Computed values

HgMn3Se3Te (space group P3m1), spins ferromagnetic / MVS / largest on-site spin moment 4.517 μB
Bi2OS2 (space group P4/nmm), at 4 gigapascals / r²SCAN+rVV10 / calculated E_gap 0.98 eV; vs measured: Bi2OS2 (P4/nmm): optical gap = 0.99 eV (from a Tauc plot that assumes a direct transition, at an unstated temperature, by diffuse reflectance, on a powder)
KCoF3 (space group P4/mmm), +0.75% uniaxial strain along [001] / LDA / calculated E_gap 0.00 eV
AuNCO (space group Cmcm), at 8 gigapascals / HSE06+D3 / effective mass of electrons 0.21 m0